[mBJ] Cd₂ZnTe₃ (Cm, #8): computed band gap = 2.0 eV
[DFT-LDA] α-lithium gallate, (112̄0) facet, 5.8-Å-thick slab: computed band gap = 2.6 eV [observed: LiGaO2 (Pna21): optical gap 5.6 eV (at an unstated temperature, on a sample made by ion exchange)]